Calculated properties

TASK gives the (100) surface plane of BaGe₂IrRu (I4̄m2) (film thickness 8.5 Å) (remark: doubtful: the gap is so narrow that the bands may be crossed or inverted) a calculated smallest direct gap of 0.308 eV.

HISS predicts that Hf4ZrS4Se6 (Cm) has a calculated smallest direct gap of 1.740 eV and a hole mass (harmonic mean over directions) of 0.307 m_e.

HISS gives the (010) surface plane of Mg₃Se₂Te (Cc) (film thickness 19.4 Å) a calculated smallest direct gap of 3.717 eV.

HSE12s+SOC gives a nanosheet of HfPt₃Se₈ (C2/m) (2-layer slab) a calculated smallest direct gap of 1.248 eV.

LDA predicts that the (001) surface of NaScGe2O6 (C2/c) (5.3 Å film) has a calculated smallest direct gap of 2.264 eV.

HSE06 gives BaSO4 (Pnma) a calculated smallest direct gap of 8.131 eV.

HSE06 gives the (010) surface of Nb3AsP2 (Fdd2) (14.3 Å film) a calculated smallest direct gap of 0.262 eV.

HLE16 predicts that the (010) surface plane of BeK₂O₂ (P2₁/c) (film thickness 5.7 Å) has a calculated smallest direct gap of 2.472 eV.

optB86b-vdW predicts that AgBaSbSe₃ (P2₁/m) has a calculated smallest direct gap of 0.782 eV.

HSE06 predicts that the (112̄0) surface plane of CdInSbSe (R3m) (film thickness 11.2 Å) has a calculated smallest direct gap of 1.465 eV.

HSE12s predicts that HSe₂Ta (R3m) has a calculated smallest direct gap of 2.772 eV and a hole mass (harmonic mean over directions) of 0.755 m_e.

MS-B86bl gives the (100) surface plane of AlAsIn₂Sb₂ (I4̄m2) (film thickness 6.6 Å) a calculated smallest direct gap of 0.771 eV.

r2SCAN predicts that orthorhombic perovskite lutetium cobaltite has a calculated smallest direct gap of 1.108 eV.

PBEsol gives the (010) surface plane of double perovskite La₂LiNbO₆ (film thickness 5.8 Å) a calculated smallest direct gap of 3.508 eV.

r2SCAN predicts that the (112̄0) surface plane of CdS₃Zn₂ (R3m) (film thickness 5.8 Å) has a calculated smallest direct gap of 2.772 eV.

HSE06 gives the (100) surface of InAlSe2 (P-1) (9.9 Å film) a calculated smallest direct gap of 2.072 eV.

LDA gives a (001) thin film of NaP (sodium monophosphide) (roughly 10 Å in thickness, outermost Na sites occupied by K) a calculated smallest direct gap of 0.832 eV.

GW (G0W0 from r2SCAN) predicts that BaN₂Zr (P4/nmm) has a calculated smallest direct gap of 2.029 eV. Experiment gives it a smallest direct gap of 1.99 eV (298 K, diffuse reflectance).

HSE06 gives Al₄As₃GaP₂ (Imm2) a calculated smallest direct gap of 2.250 eV.

HSE12s predicts that the (100) surface plane of Cl₂Cs (I4/mmm) (film thickness 9.4 Å) has a calculated smallest direct gap of 3.640 eV.

HISS predicts that the (100) surface plane of AgAuCl₆Fr₂ (I4/mmm) (film thickness 7.2 Å) has a calculated smallest direct gap of 3.138 eV.

PBEsol gives the (010) surface of Ga4AlAs5 (Cm) (4.0 Å film) a calculated smallest direct gap of 1.739 eV. When Al0.2Ga0.8As (alloy, F-43m) is measured, the band gap is 1.76 eV (film, low temperature, -400 mV bias, photocurrent onset).

HISS predicts that the (100) surface of Ag2InGaTe4 (I-42m) (15.7 Å film) has a calculated smallest direct gap of 1.544 eV. Experiment gives AgGa0.5In0.5Te2 (alloy, I-42d) a band gap of 1.14 eV (film, optical absorption).

PBEsol predicts that the (010) surface of CaH2F4 (Fddd) (12.6 Å film) has a calculated smallest direct gap of 7.310 eV.